Calculated properties

Formula	Symmetry	Case	Functional	Remark	Result	experiment
SnGeO2	P4/nmm	-	rev-vdW-DF2	-	m_h* (harmonic average over directions) 2.722 m_0	-
MgInGa	I-4m2	-	PET-MAD-S 1.6 (machine-learned potential)	-	cell volume per atom 24.1 Å3/atom	-
Sr2Hf2O5Te	I422	at 2 GPa	DFT (r2SCAN)	-	relative change in volume ΔV/V_0 -1.728 %	-
GaAlAsSb	R3m	biaxial ε_∥ = +2.4%, (0001) plane	PET-OMAD-S (machine-learned potential)	-	E(ε) − E(0) 10.27 meV atom⁻¹; ⟨σ_∥⟩ (tension positive) 2.578 GPa	-
TiZrO4	P-4m2	at 3 GPa	DFT (PBE)	-	cell volume per atom 10.7 Å3/atom	-
anatase-type tin dioxide	-	-	MACE-MPA-0+D3(BJ) (machine-learned potential)	-	cell volume per atom 13.8 Å3/atom	SnO2 (P42/mnm): volume = 11.92 Å³/atom (diffraction)
Ta3NbC4	P-6m2	-	LAK	doubtful	DOS within ~0.2 eV of E_F 0.447 states/eV per atom	-
rock-salt GeSe	Fm-3m	-	SCAN	-	polycrystalline shear modulus in the Voigt-Reuss-Hill approximation 47.12 GPa; Young's modulus (Voigt–Reuss–Hill average) 113.7 GPa; stiffness matrix element C11 179.1 GPa; stiffness matrix element C12 7.41 GPa; stiffness matrix element C44 30.79 GPa	-
Y2AlN3	P-3m1	at 8 GPa	WC	doubtful: the gap is so narrow that the bands may be inverted	electron effective mass 0.24 m_0	-
NbCu2	P6422	at 4.5 GPa	DFT (PBEsol)	-	theoretical band gap 0.00 eV	-
GaInAsSb	P3m1	biaxial ε_∥ = +1.5%, (0001) plane	DFT-LDA	-	theoretical band gap 0.00 eV	-
filled skutterudite EuRu4Sb12	-	-	PBE+U	-	cell volume per atom 24.4 Å3/atom	-